DFT results

Q: What does DFT-r2SCAN give for Cd3PbSe4 [Pm-3m]?
A: The ν_H is 0.298, the longitudinal sound velocity v_l (polycrystalline) is 3.744 km/s, the v_t (polycrystal) is 2.007 km/s and the θ_D from the mean sound velocity is 229.3 K.

Task: estimate the optB88-vdW result for antifluorite Li2Se [Fm-3m].
Answer: ν_H 0.190, longitudinal sound velocity v_l (polycrystalline) 4.980 km/s, v_t (polycrystal) 3.081 km/s and θ_D from the mean sound velocity 385.6 K

Task: estimate the DFT-PBEsol result for NbW2 [Fd-3m].
Answer: ν_H 0.364, longitudinal sound velocity v_l (polycrystalline) 4.965 km/s, v_t (polycrystal) 2.294 km/s and θ_D from the mean sound velocity 298.3 K

Q: What does DFT (LDA) give for LiTiRhGe [F-43m] (fixed LiHfRhGe cell)?
A: The ν_H is 0.268, the longitudinal sound velocity v_l (polycrystalline) is 5.363 km/s, the v_t (polycrystal) is 3.021 km/s and the θ_D from the mean sound velocity is 412.6 K.

Q: What does rev-vdW-DF2 give for TiMo [Fd-3m]?
A: The ν_H is 0.381, the longitudinal sound velocity v_l (polycrystalline) is 5.713 km/s, the v_t (polycrystal) is 2.504 km/s and the θ_D from the mean sound velocity is 335.3 K.

Q: What does DFT-HSE06 give for V2WFe [Fm-3m]?
A: The ν_H is 0.285, the longitudinal sound velocity v_l (polycrystalline) is 6.183 km/s, the v_t (polycrystal) is 3.391 km/s and the θ_D from the mean sound velocity is 479.9 K.

Task: estimate the optB88-vdW result for TaRuFeAl [F-43m].
Answer: ν_H 0.270, longitudinal sound velocity v_l (polycrystalline) 6.041 km/s, v_t (polycrystal) 3.389 km/s and θ_D from the mean sound velocity 467.1 K

Task: estimate the DFT-PBEsol result for quaternary Heusler CrFeCoGe [F-43m].
Answer: ν_H 0.373

Task: estimate the DFT-r2SCAN result for LuCuO3 [Pm-3m] (fixed LaCuO3 cell).
Answer: ν_H 0.286, longitudinal sound velocity v_l (polycrystalline) 5.198 km/s, v_t (polycrystal) 2.847 km/s and θ_D from the mean sound velocity 420.5 K

Task: estimate the DFT-r2SCAN result for TlVN2 [Fd-3m].
Answer: ν_H 0.389, longitudinal sound velocity v_l (polycrystalline) 4.836 km/s, v_t (polycrystal) 2.064 km/s and θ_D from the mean sound velocity 268.2 K

Q: What does GAM give for Sc4SnTe3 [Pm-3m]?
A: The ν_H is 0.305, the longitudinal sound velocity v_l (polycrystalline) is 4.002 km/s, the v_t (polycrystal) is 2.119 km/s and the θ_D from the mean sound velocity is 237.5 K.

Q: What does DFT (LDA) give for LiNbRuSi [F-43m]?
A: The ν_H is 0.291, the longitudinal sound velocity v_l (polycrystalline) is 6.773 km/s, the v_t (polycrystal) is 3.676 km/s and the θ_D from the mean sound velocity is 517.6 K.

Q: What does DFT-PBEsol give for Mg2MnSe3 [Imm2]?
A: The ν_H is 0.372, the longitudinal sound velocity v_l (polycrystalline) is 4.341 km/s, the v_t (polycrystal) is 1.962 km/s and the θ_D from the mean sound velocity is 223.8 K.

Task: estimate the DFT-PBEsol result for CaNiF6 [R-3] (remark: doubtful: two programs disagree under PBEsol).
Answer: ν_H 0.217

Task: estimate the DFT-PBEsol result for NiPd3 [Cmmm] (fixed PtPd3 cell).
Answer: ν_H 0.326, longitudinal sound velocity v_l (polycrystalline) 4.485 km/s, v_t (polycrystal) 2.281 km/s and θ_D from the mean sound velocity 311.1 K

Q: What does DFT-r2SCAN give for Rb2TaBr6 [Fm-3m] (fixed Cs2TaBr6 cell)?
A: The ν_H is 0.245, the longitudinal sound velocity v_l (polycrystalline) is 1.845 km/s, the v_t (polycrystal) is 1.072 km/s and the θ_D from the mean sound velocity is 107.8 K.

Q: What does DFT-PBEsol give for NaBaTiBiO6 [F-43m]?
A: The ν_H is 0.271, the longitudinal sound velocity v_l (polycrystalline) is 6.290 km/s, the v_t (polycrystal) is 3.524 km/s and the θ_D from the mean sound velocity is 493.8 K.

Q: What does DFT-PBEsol give for AuSbAs [P213] (on the lattice of AuBiAs)?
A: The ν_H is 0.340, the longitudinal sound velocity v_l (polycrystalline) is 3.388 km/s, the v_t (polycrystal) is 1.669 km/s and the θ_D from the mean sound velocity is 194.9 K.

Q: What does DFT-HSE06 give for ZrMnIrGe [F-43m]?
A: The ν_H is 0.288, the longitudinal sound velocity v_l (polycrystalline) is 5.547 km/s, the v_t (polycrystal) is 3.029 km/s and the θ_D from the mean sound velocity is 409.6 K.

Q: What does DFT-r2SCAN give for γ-CuI [F-43m]?
A: The ν_H is 0.334, the longitudinal sound velocity v_l (polycrystalline) is 3.379 km/s, the v_t (polycrystal) is 1.686 km/s and the θ_D from the mean sound velocity is 187.1 K.
Experiment gives CuI (F-43m) a longitudinal speed of sound of 2.797 km/s (zincblende, single crystal, 300 K, Hill average of single-crystal constants, ultrasonic pulse) and a Debye temperature of 181 K (zincblende).

Task: estimate the DFT-PBEsol result for yttrium gallium garnet (Y3Ga5O12).
Answer: ν_H 0.286, longitudinal sound velocity v_l (polycrystalline) 6.957 km/s, v_t (polycrystal) 3.806 km/s and θ_D from the mean sound velocity 559.5 K
In experiments on it, the Poisson's ratio is 0.28 (garnet, single crystal, average from measured elastic constants, Brillouin scattering) and the Debye temperature is 584.5 K (garnet).

Task: estimate the DFT-PBEsol result for rocksalt yttrium antimonide.
Answer: ν_H 0.258, longitudinal sound velocity v_l (polycrystalline) 4.352 km/s, v_t (polycrystal) 2.484 km/s and θ_D from the mean sound velocity 268.7 K

Task: estimate the SevenNet-0+D3(BJ) (machine-learned potential) result for KTaO3 [Pm-3m] (started as P4mm).
Answer: ν_H 0.247, longitudinal sound velocity v_l (polycrystalline) 7.075 km/s, v_t (polycrystal) 4.102 km/s and θ_D from the mean sound velocity 578.1 K
In experiments on it, the Poisson's ratio is 0.27 and the Debye temperature is 594 K (cubic perovskite, from elastic constants).

Task: estimate the DFT-r2SCAN result for ZrRuFeGe [F-43m].
Answer: ν_H 0.290, longitudinal sound velocity v_l (polycrystalline) 6.140 km/s, v_t (polycrystal) 3.339 km/s and θ_D from the mean sound velocity 456.0 K

Q: What does DFT-r2SCAN give for BaCa3O4 [Pm-3m]?
A: The ν_H is 0.248, the longitudinal sound velocity v_l (polycrystalline) is 6.586 km/s, the v_t (polycrystal) is 3.812 km/s and the θ_D from the mean sound velocity is 498.5 K.

Q: What does DFT-PBEsol give for ScMnGe [I4/mmm]?
A: The ν_H is 0.254, the longitudinal sound velocity v_l (polycrystalline) is 5.850 km/s, the v_t (polycrystal) is 3.358 km/s and the θ_D from the mean sound velocity is 440.9 K.

Task: estimate the DFT-PBEsol result for KBaSb [F-43m].
Answer: ν_H 0.297, longitudinal sound velocity v_l (polycrystalline) 3.033 km/s, v_t (polycrystal) 1.631 km/s and θ_D from the mean sound velocity 152.6 K

Task: estimate the DFT-PBEsol result for barium stannate [Pm-3m] (at p = 12 GPa).
Answer: ν_H 0.264, longitudinal sound velocity v_l (polycrystalline) 6.854 km/s, v_t (polycrystal) 3.880 km/s and θ_D from the mean sound velocity 544.7 K
When BaSnO3 (Pm-3m) at ambient pressure is measured, the Poisson's ratio is 0.221 (polycrystal, 95% dense, ultrasonic pulse-echo), the longitudinal speed of sound is 6373 m/s (ceramic, 95% dense, ultrasonic pulse-echo) and the transverse speed of sound is 3.82 km/s (polycrystal, 95% dense, 295 K, ultrasonic pulse-echo). When BaSnO3 (cubic, Pm-3m) at ambient pressure is measured, the Debye temperature is 497 K (single crystal, calorimetric).

Task: estimate the DFT-PBEsol result for elpasolite Cs2KInF6 [Fm-3m].
Answer: ν_H 0.297, longitudinal sound velocity v_l (polycrystalline) 3.544 km/s, v_t (polycrystal) 1.903 km/s and θ_D from the mean sound velocity 234.6 K

Q: What does DFT-r2SCAN give for cubic perovskite TlNiF3 [Pm-3m] (remark: not the ground state)?
A: The ν_H is 0.308, the longitudinal sound velocity v_l (polycrystalline) is 4.317 km/s, the v_t (polycrystal) is 2.272 km/s and the θ_D from the mean sound velocity is 316.3 K.

Q: What does vdW-DF-cx give for Zn4N [Pm-3m]?
A: The ν_H is 0.356, the longitudinal sound velocity v_l (polycrystalline) is 4.802 km/s, the v_t (polycrystal) is 2.269 km/s and the θ_D from the mean sound velocity is 316.2 K.

Task: estimate the DFT-PBEsol result for FeIrNiAl [Pmmm].
Answer: ν_H 0.329, longitudinal sound velocity v_l (polycrystalline) 5.415 km/s, v_t (polycrystal) 2.732 km/s and θ_D from the mean sound velocity 393.9 K